First-principles data

* NSe2O (P-1), at 1 GPa: r2SCAN+D3(BJ) calculated band gap 0.9 eV
* AlCu2Pt (No. 123): DFT-PBEsol θ_D from elastic constants 346.7 K
* BaSBr (No. 71): PET-OMAD-S+D3(BJ) (machine-learned potential) formation energy per atom -2.0 eV atom⁻¹
* zinc silicon nitride (ZnSiN2) (No. 160), shear strain of +2.25% between the [1-100] and [0001] directions: DD-r2SCANH calculated band gap 2.4 eV
* lithia (Li2O) (No. 136), relaxed from the Pnnm structure: rigid-ion Morse (force field) structural energy difference relative to the Fm-3m form 111.1 meV atom⁻¹
* CdSrAsI (No. 166), (0001) in-plane biaxial strain of -2%: r2SCAN+D3(BJ) lowest zone-centre optic mode frequency (negative when imaginary) 29.36 cm⁻¹
* löllingite (iron diarsenide): DFT-PBEsol θ_D from elastic constants 534.6 K [measured: Debye temperature 510 K (single crystal, calorimetric, specific heat)]
* cubic Hf3N4 (I-43d), -1.5% uniaxial strain along [110]: DFT-PBEsol (remark: doubtful) ε_s 35 [measured: Hf3N4 (amorphous): static permittivity 30 (film, grown by atomic layer deposition)]
* AlInP2 (No. 115), at a pressure of 2 GPa: GFN1-xTB (tight binding) atomic volume 23 Å³/atom
* CrFe4Pd (F-43m): DFT-PBEsol (remark: doubtful) net magnetic moment μ 1.0 μB/atom
* CoFe2 (No. 139), at a pressure of 8 GPa: DFT-PBEsol net magnetic moment μ 2.3 μB/atom
* Ta2NaCsO6 (No. 225): MGGAC (remark: doubtful) reciprocal of the direction-averaged inverse hole effective mass 1.514 m₀
* Mg4TeSe3 (No. 186): WC (remark: doubtful: it includes the strain energy of another functional's geometry) alloy formation enthalpy from the P63mc parent compounds MgTe and MgSe 8.190 meV atom⁻¹
* Al2B6N5P3 (P3m1), -1.5% biaxial strain in the (0001) plane: DFT-r2SCAN atomic volume 9 Å³/atom
* hcp Fe (P63/mmc), +0.75% shear strain between [0001] and [1-100]: DFT-HSE06 density of states within about 0.2 eV of the Fermi energy 0.791 states/eV per atom, mean magnitude of the group velocity on the Fermi surface 5.399 10⁵ m/s, energy difference ΔE with respect to the unstrained lattice 0.347 meV atom⁻¹, τ_shear 1.536 GPa
* Zn2Ag4Si2Se3S5 (No. 1), +4.5% axial strain along [100] at fixed cross-section: DFT-r2SCAN ε_s 10
* LaCaSi2 (No. 38): DFT-HSE06 (remark: without LO-TO splitting) highest-frequency Γ mode without LO–TO splitting 344 cm⁻¹
* Rh9CrTa2 (No. 164): PET-OMat-S (machine-learned potential) bulk modulus K 239 GPa
* ZnPt2Sc (No. 139): rev-vdW-DF2 formation energy per atom -1.0 eV atom⁻¹
* Ba2NiTeO6 (Fm-3m): DFT-PBEsol (remark: not the ground state) lowest zone-centre optic mode frequency (negative when imaginary) -27.30 cm⁻¹
* ZnCd5SeS3Te2 (No. 8): DFT-HSE06 calculated band gap 1.3 eV
* Be2SrP2 (No. 164): DFT-r2SCAN atomic volume 17 Å³/atom
* CuPt-ordered Ga2PAs, (0001) in-plane biaxial strain of -0.5%: TPSSh calculated band gap 1.8 eV [measured: unstrained GaP0.5As0.5 (alloy, F-43m): band gap 2.05 eV]
* WPdNi2 (I-4m2): DFT-r2SCAN lowest zone-centre optic mode frequency (negative when imaginary) 150.3 cm⁻¹
* Pd2B (No. 58), +2% strain applied along the [001] axis: DFT (LDA) density of states within about 0.2 eV of the Fermi energy 0.282 states/eV per atom
* Ni5CoPtMn (No. 123): DFT-PBEsol bulk modulus K 214 GPa
* RhLiRbCsBr6 (No. 156): DFT-HSE06 frequency of the highest optical mode at Γ in the computed cell 278.0 cm⁻¹, alloy formation enthalpy from the P-3m1 parent compounds Rb2LiRhBr6 and Cs2LiRhBr6 0.773 meV atom⁻¹
* AuSr6N (No. 12): DFT-HSE06 lowest zone-centre optic mode frequency (negative when imaginary) 48.59 cm⁻¹
* SrCa4CdS6 (C2/m): DFT-HSE06 mean distance d_avg of the 6 nearest atoms from the S site 2.861 angstrom
* BiTeS2 (No. 5): optB86b-vdW (remark: doubtful: it includes the strain energy of another functional's geometry) formation energy per atom -0.2 eV atom⁻¹
* Ca4N2BrI (No. 166): DFT-PBEsol atomic volume 21 Å³/atom
* Al2PSb (No. 156), (0001) in-plane biaxial strain of +1%: mTASK calculated band gap 1.8 eV